Calculated properties

With HSE, we obtain for ordered AlSb0.25As0.75 (P-43m) (uniaxial strain ∥ [001]: +3%) a computed bandgap of 1.33 eV.
With r²SCAN, we obtain for the zirconium titanium vanadium nitride ZrTiVN3 (P3m1) a N(E) within ~0.2 eV of EF of 0.483 states/eV per atom.
Calculations on the copper aluminum chromium sulfide CuAlCr4S8 (F-43m) (-0.5% equibiaxial strain in (111)) with GGA-PBE yield a volume per atom of 17.5 A^3/atom.
Calculations on Li3InAs2Mo2O14 (P-1) with MACE-MPA-0 (machine-learned potential) yield a lowest zone-centre optic mode frequency (negative when imaginary) of 61.80 1/cm.
Calculations on Ca2ZrTiO6 (P4/mmm) with rigid-ion Morse (force field) (remark: without LO-TO splitting) yield a maximum zone-center phonon frequency (no LO-TO splitting) of 1026 1/cm.
Calculations on RhCu intermetallic (P-6m2) with GGA-PBE yield a N(E) within ~0.2 eV of EF of 1.310 states/eV per atom, an average electron speed at the Fermi level of 2.832 10⁵ m/s, a near-EF spin polarization of -14.70 % and a largest local magnetic moment (spin contribution) of 0.252 μB.
Calculations on Sn4SSeTe2 (P2/m) (on the lattice of Pb4SSeTe2) with GGA-PBE yield a bulk modulus B of 32 GPa.
With GGA-PBEsol, we obtain for TiSiC2 (R3m) a density of 3.579 g/cc, a mean NN distance of 1.928 Å, an a-axis lattice constant of 3.170 Å, a cell length c of 15.99 Å and a Ti-site bond length averaged over the 4 nearest neighbours of 2.010 Å.
Calculations on AuCd-type MoPt with EAM (force field) yield a volume per atom of 16.0 A^3/atom.
With GGA-PBEsol, we obtain for Mg6S5Se (P3m1) (+2% biaxial strain in the (10-10) plane, other dimensions held) an electron effective mass m* of 0.24 m₀.
With GGA-PBE, we obtain for ordered GeS0.5Te0.5 (Pm) ((100) biaxial strain, ε∥ = +1.6%, ε⊥ = 0) a mean NN distance of 2.561 Å, a distance from tellurium to the closest atom in its first coordination shell of 2.848 Å and a maximum first-shell Te–neighbour separation r_max of 3.249 Å.
With DFT-LDA, we obtain for ordered Hf0.5Ti0.5O2 (Pmn2_1) (strained +3.38% in shear between [001] and [010]) an E_strain of 0.781 meV per atom and a tangential stress of 0.450 GPa.
With LAK, we obtain for the tantalum sulfide Ta2S5 (Pmmn) a computed bandgap of 1.21 eV.
Calculations on a sheet of Ge2SSe with GGA-PBEsol yield an a-axis lattice constant of 3.849 Å, a b of 4.044 Å, a mean NN distance of 2.443 Å and a thickness between the outermost atoms of 2.492 Å.
As measured, unstrained InSe (P-6m2) has a = 4.005, c = 16.64 Å (X-ray diffraction). As measured, unstrained InSe (phase not stated) has a density of 5.55 g/cm³. With PBE+D3(BJ), we obtain for ε-indium monoselenide (-2% equibiaxial strain in (0001)) an a-axis lattice constant of 3.944 Å, a cell length c of 16.80 Å, a density of 5.688 g/cc, a mean NN distance of 2.637 Å, a distance from selenium to the closest atom in its first coordination shell of 2.637 Å and a maximum first-shell Se–neighbour separation r_max of 2.638 Å.
Calculations on the manganese hafnium titanium oxide Mn2HfTiO6 (R3) with SevenNet-l3i5 (machine-learned potential) yield a bulk modulus B of 151 GPa.